Formula & Symmetry & Case & Theory & Remark & Result & experiment \\
\hline
monoclinic SrY2Ni4Ga2 & C2/m & - & r2SCAN+rVV10 & - & volume 18.3 Å^3/atom & - \\
monoclinic Ca2NbN3 & C2/c & (001)-oriented surface, t_film = 10.5 Å & PBEsol & - & ionization energy 3.64 eV & - \\
Ti4Zn & I4/mmm & neutral Ti-on-Zn antisite, 25-atom cell & HSE06 & - & electronic DOS in a window of about ±0.4 eV centered on the Fermi energy 0.875 states/eV per atom & - \\
RhPtGe2 & Pmn21 & (010) surface, 11.1 Å film & r2SCAN & - & average distance from each atom to its closest neighbor 2.456 Å; film thickness t from the outermost nuclear positions 10.14 Å; min. internuclear distance 2.431 Å & - \\
MgV5Ru6 & - & (001) slab, approx. thickness: 13 Å, orientation: {110} (parent cubic basis), substitution: Os for outermost Ru & AM05 & - & vacuum work function 4.68 eV & - \\
monoclinic Cs3RbHg2Sn2 & Pm & substitutional strontium on the rubidium site (Sr_Rb), site fraction 1/4 & HSE06 & - & calculated maximum gap around the Fermi energy 0.461 eV; calculated electronic gap between occupied and empty levels 0.000 eV & - \\
hexagonal BaCaAs2 & P-6m2 & (11-20)-oriented surface, t_film = 11.8 Å & TASK & - & ionization energy 2.42 eV & - \\
Mg2AgGaS4 & I-42m & Cl substituting for S, 1 in 16 & r2SCAN & doubtful: two programs disagree under PBEsol & total spin moment m_s of the cell 0.997 μB; maximum local spin moment 0.320 μB & - \\
HfZrCu6 & Pmm2 & neutral Cu vacancy (site 4 of 4), 32-atom cell, from the pure elements & PET-OMat-S (machine-learned potential) & - & formation energy 1.03 eV & - \\
monoclinic GaAl3Sb4 & Cm & - & r2SCAN & - & volume 29.4 Å^3/atom & - \\
Ba2OHI & - & (100) slab, ca. 12 Å thick, in the ordered crystal's own setting, outermost Ba sites occupied by Sr & PBEsol & - & calculated band gap 3.34 eV & - \\
rhombohedral Ti2Ta2Ru3Cu & R3m & neutral tantalum-on-ruthenium antisite (Ta_Ru) (site 2 of 3), periodic cell with 32 atoms & HISS & - & electronic DOS in a window of about ±0.4 eV centered on the Fermi energy 0.260 states/eV per atom & - \\
tetragonal hafnium diantimonide & I4/mcm & substitutional titanium on the hafnium site (Ti_Hf), site fraction 1/8 & HSE06 & - & substitution energy 0.18 eV & - \\
tetragonal NbV3Cr2Co2 & I4mm & - & r2SCAN+rVV10 & doubtful & formation energy per atom -0.04 eV per atom & - \\
IrCu & - & (110) slab, thickness ≈ 8 Å, indexed as {110} in the underlying tetragonal cell, Ag substituted for the outermost Cu & PBEsol & - & average distance from each atom to its closest neighbor 2.543 Å; thickness d from the bottommost to the topmost atom 6.436 Å; shortest interatomic distance between a substituted site and the remainder of the film 2.646 Å & - \\
hexagonal titanium diboride & - & - & PBEsol+DMFT & - & largest screened d-shell local moment in the paramagnetic phase 0.047 μB; largest instantaneous d-shell magnetic moment 1.551 μB & - \\
rhombohedral Pd3Zn2Al2 & R-3m & (0001)-oriented surface, t_film = 6.8 Å & WC & doubtful & vacuum work function 3.72 eV & - \\
trigonal MgRh3In2 & P-3m1 & (10-10)-oriented surface, t_film = 11.6 Å & HSE06 & doubtful: it includes the strain energy of another functional's geometry & surface energy γ 1.92 J/m2 & - \\
tetragonal Ni4AuGa3 & P4/mmm & - & r2SCAN & - & cell length a 3.938 Å; lattice parameter c 6.417 Å & - \\
rhombohedral Bi2S2Te & R-3m & 2D sheet, 2 ML & MACE-MPA-0+D3(BJ) (machine-learned potential) & - & energy of cleavage 0.29 J/m2 & - \\
tetragonal HfAg & P4/nmm & (001)-oriented surface, t_film = 6.5 Å & PBEsol & - & surface energy γ 3.00 J/m2 & - \\
Ti6Ga2N & P4/mmm & Si substituting for Ga, 1 in 8 & HSE06 & - & substitution energy -0.62 eV & - \\
tetragonal strontium orthostannate & P4_2/ncm & substitutional bromine on the oxygen site (Br_O) (site 3 of 3), site fraction 1/16 & r2SCAN & - & cell length a 5.883 Å; lattice parameter c 12.97 Å; mean separation between the doped site and its nearest neighbour (NN) 2.740 Å; lattice volume change on a per-atom basis 7.165 % & - \\
monoclinic Ru2PdNiGe4 & Pm & - & r2SCAN & - & volume 14.8 Å^3/atom & - \\
monoclinic IrNi5 & C2/m & (100)-oriented surface, t_film = 15.0 Å & r2SCAN & doubtful & surface energy γ 2.30 J/m2 & - \\
trigonal potassium bismuth sulfide & P-3m1 & (10-10)-oriented surface, t_film = 10.5 Å & HSE06 & - & calculated lowest direct bandgap 2.526 eV & bulk KBiS2 (alloy, Fm-3m): band gap 1.23 eV (diffuse reflectance) \\
rhombohedral calcium hafnate & R-3 & (11-20)-oriented surface, t_film = 11.0 Å & HISS & - & calculated band gap 6.05 eV & - \\
tetragonal ScTiSi & P4/nmm & (001)-oriented surface, t_film = 7.2 Å & r2SCAN+rVV10 & - & electronic DOS in a window of about ±0.2 eV centered on the Fermi energy 0.705 states/eV per atom & - \\
orthorhombic MgCu2SiS4 & Pmn2_1 & substitutional palladium on the copper site (Pd_Cu), site fraction 1/8 & PBEsol & - & total spin moment m_s of the cell 0.992 μB; maximum local spin moment 0.325 μB & - \\
hexagonal Mo2CSi & P-6m2 & (11-20)-oriented surface, t_film = 7.4 Å & HISS & - & electronic DOS in a window of about ±0.2 eV centered on the Fermi energy 0.386 states/eV per atom & - \\
monoclinic Sc2Au2Zn3 & C2/m & neutral scandium-on-zinc antisite (Sc_Zn) (6-fold site), 28-site supercell, all Δμ = 0 relative to the elemental phases & r2SCAN+SOC & doubtful: it includes the strain energy of another functional's geometry & formation energy -0.04 eV & - \\
YCr4Cu3O12 & Im-3 & W substituting for Cr, 1 in 8 & PBEsol & - & electronic DOS in a window of about ±0.4 eV centered on the Fermi energy 0.319 states/eV per atom; spin polarization around the Fermi energy 83.06 %; total spin moment m_s of the cell 12 μB; maximum local spin moment 1.993 μB & - \\